Simulation summary

GGA-PBEsol run on TaAgCs₂S₄ in Fddd, -1.5% uniaxial strain along [100] finished: lattice constant a = 5.789 Å, unit-cell edge length b = 14.16 Å, c-axis length = 24.46 Å, crystal density = 4.524 g/cc, average nearest-neighbor distance ⟨dNN⟩ = 2.620 Å, minimum first-shell distance around S = 2.288 Å [measured: TaAgCs2S4 (Fddd): a = 5.976, b = 14.098, c = 24.61 Å (diffraction, on the paper's own axes)]
r²SCAN run on InAg in P3m1 finished: lattice constant a = 3.216 Å, c-axis length = 9.439 Å, crystal density = 8.748 g/cc, average nearest-neighbor distance ⟨dNN⟩ = 2.905 Å, minimum first-shell distance around In = 2.962 Å, longest center-to-vertex distance in the In coordination polyhedron = 3.247 Å
GGA-PBE run on Hf₄CN₃ in C2/m, +1.5% biaxial strain in the (001) plane finished: lattice constant a = 10.87 Å, unit-cell edge length b = 3.276 Å, c-axis length = 5.544 Å, crystal density = 13.12 g/cc, average nearest-neighbor distance ⟨dNN⟩ = 2.271 Å, minimum first-shell distance around C = 2.260 Å
PBE+D3(BJ) run on trigonal selenium, +1.6% uniaxial strain along [11-20] finished: lattice constant a = 4.063 Å, c-axis length = 5.119 Å, crystal density = 5.322 g/cc, average nearest-neighbor distance ⟨dNN⟩ = 2.440 Å, minimum first-shell distance around Se = 2.440 Å, longest center-to-vertex distance in the Se coordination polyhedron = 2.444 Å [measured: unstrained Se (metallic, P3121): density = 4.79 g/cm³ (298 K); unstrained Se (trigonal chain structure, P3121): a = 4.368, c = 4.958 Å (x-ray diffraction)]
PBE+D3(BJ) run on Zr2Sn2SSe7 in Cm, -4.5% biaxial strain in the (100) plane finished: lattice constant a = 25.50 Å, unit-cell edge length b = 3.578 Å, c-axis length = 6.381 Å, crystal density = 5.900 g/cc, average nearest-neighbor distance ⟨dNN⟩ = 2.638 Å, minimum first-shell distance around S = 2.488 Å
r²SCAN run on InGa₂N₃ in R3, -0.8% uniaxial strain along [0001] finished: lattice constant a = 5.743 Å, c-axis length = 16.02 Å, crystal density = 6.451 g/cc, average nearest-neighbor distance ⟨dNN⟩ = 1.976 Å, minimum first-shell distance around Ga = 1.920 Å, longest center-to-vertex distance in the Ga coordination polyhedron = 2.021 Å
GGA-PBEsol run on ZrTiO4 in P-4m2 finished: lattice constant a = 3.483 Å, c-axis length = 5.146 Å, crystal density = 5.403 g/cc, average nearest-neighbor distance ⟨dNN⟩ = 1.986 Å [measured: ZrTiO4 (orthorhombic, Pbcn): density = 5.15 g/cm³ (theoretical density from unit cell)]
r²SCAN run on TaRu2N3 in P-3m1, at 9 GPa finished: lattice constant a = 3.208 Å, c-axis length = 6.574 Å, crystal density = 12.05 g/cc, average nearest-neighbor distance ⟨dNN⟩ = 2.124 Å, average distance from the Ru site to its 6 nearest neighbors = 2.146 Å